tetragonal TiNbHf$_{2}$O$_{8}$ (P-42m, tetragonal)
functional: DFT (PBE)
remark: doubtful
degree of spin polarisation around E$_{F}$: 50.42 %

Sr2FeNiO6 (P4/mmm), +1.12% shear strain between [001] and [100]
functional: DFT (PBE)
remark: doubtful
degree of spin polarisation around E$_{F}$: -40.87 %

orthorhombic PtCeSi$_{2}$ (Cmcm, orthorhombic), -0.5% biaxial strain in the (100) plane
functional: DFT (PBE)
degree of spin polarisation around E$_{F}$: 51.31 %
maximum local spin moment: 0.316 μB
E$_{strain}$: 0.636 meV/atom
average in-plane stress (tensile positive): -1.132 GPa
measured: unstrained PtCeSi2 (CeNiGe2-type orthorhombic, Cmcm): ordered moment 0.45 μB (powder, for Ce, 0.3 K, neutron diffraction)

cubic VGe$_{3}$ (Pm-3n, cubic)
functional: DFT (PBEsol)
remark: doubtful
degree of spin polarisation around E$_{F}$: -40.16 %

Cr4TiCN4 (P3m1)
functional: DFT (PBE)
degree of spin polarisation around E$_{F}$: -15.92 %
maximum local spin moment: 0.297 μB

Co4OsN4 (P-43m), on the lattice of Mg4OsN4
functional: DFT (PBE)
degree of spin polarisation around E$_{F}$: -36.82 %
maximum local spin moment: 1.869 μB

tetragonal RuTiBa$_{2}$O$_{6}$ (P4/mmm, tetragonal), on the lattice of Sr2TiRuO6
functional: r2SCAN+rVV10
remark: doubtful
degree of spin polarisation around E$_{F}$: -67.40 %
maximum local spin moment: 1.399 μB

tetragonal VNbN$_{2}$ (P4/mmm, tetragonal)
functional: AM05
remark: doubtful
degree of spin polarisation around E$_{F}$: 13.53 %
maximum local spin moment: 0.495 μB

tetragonal V$_{2}$NdBaO$_{5}$ (P4/mmm, tetragonal)
functional: r2SCAN+rVV10
degree of spin polarisation around E$_{F}$: 78.79 %
maximum local spin moment: 2.799 μB

L21 SnCo$_{2}$Ti, at 1.5 GPa
functional: DFT (PBE)
remark: doubtful: the average over energy may be far from the value at the Fermi level itself, and can even change the other way
degree of spin polarisation around E$_{F}$: 74.89 %

La2ScRuO6 (P4/mmm), at 3 GPa
functional: DFT (PBEsol)
remark: doubtful
degree of spin polarisation around E$_{F}$: -19.15 %
maximum local spin moment: 0.461 μB

3C-barium ruthenate
functional: DFT (PBE)
degree of spin polarisation around E$_{F}$: -6.03 %

trigonal Mn$_{2}$PdCo$_{3}$ (P3m1, trigonal)
functional: DFT (PBEsol)
degree of spin polarisation around E$_{F}$: -38.68 %
maximum local spin moment: 1.827 μB

monoclinic Co$_{3}$Sr$_{2}$BaO$_{6}$ (C2, monoclinic)
functional: DFT-LDA
degree of spin polarisation around E$_{F}$: -59.61 %
maximum local spin moment: 2.293 μB

orthorhombic CoAuSe$_{2}$ (Amm2, orthorhombic)
functional: DFT (PBEsol)
degree of spin polarisation around E$_{F}$: -31.87 %

tetragonal Ru$_{2}$SnBaO$_{6}$ (P4/mmm, tetragonal)
functional: DFT (PBE)
degree of spin polarisation around E$_{F}$: -9.50 %
maximum local spin moment: 1.032 μB

orthorhombic iron carbide (Fe$_{3}$C) (Pnma, orthorhombic), +0.75% biaxial strain in the (100) plane
functional: DFT (PBEsol)
degree of spin polarisation around E$_{F}$: -9.51 %
maximum local spin moment: 1.798 μB
E$_{strain}$: 1.229 meV/atom

tetragonal NbRuBa$_{2}$O$_{6}$ (P4/mmm, tetragonal)
functional: DFT (PBE)
remark: doubtful
degree of spin polarisation around E$_{F}$: -40.90 %

tetragonal Mn$_{3}$Ba$_{2}$As$_{2}$O$_{2}$ (I4/mmm, tetragonal)
functional: DFT (PBEsol)
remark: not the ground state
degree of spin polarisation around E$_{F}$: -30.65 %
maximum local spin moment: 2.979 μB

cubic CoTi (Pm-3m, cubic), -4.5% biaxial strain in the (001) plane, other dimensions held
functional: DFT (PBEsol)
remark: not the ground state; doubtful
degree of spin polarisation around E$_{F}$: 5.12 %
maximum local spin moment: 0.280 μB

hexagonal NiCeAs (P6$_{3}$/mmc, hexagonal)
functional: DFT (PBEsol)
degree of spin polarisation around E$_{F}$: 55.63 %
maximum local spin moment: 0.604 μB

tetragonal PtMnSb (P4/nmm, tetragonal)
functional: SCAN
degree of spin polarisation around E$_{F}$: -0.55 %
maximum local spin moment: 3.972 μB
measured: PtMnSb (F-43m): ordered moment 4.02 μB (for Mn, the spin part alone, by x-ray magnetic circular dichroism)

cubic CrRb$_{2}$F$_{6}$ (Fm-3m, cubic)
functional: DFT (PBEsol)
degree of spin polarisation around E$_{F}$: 100 %
maximum local spin moment: 1.884 μB

Fe2Co2N (P4/mmm), at 5 GPa
functional: DFT (PBE)
remark: doubtful
degree of spin polarisation around E$_{F}$: -48.52 %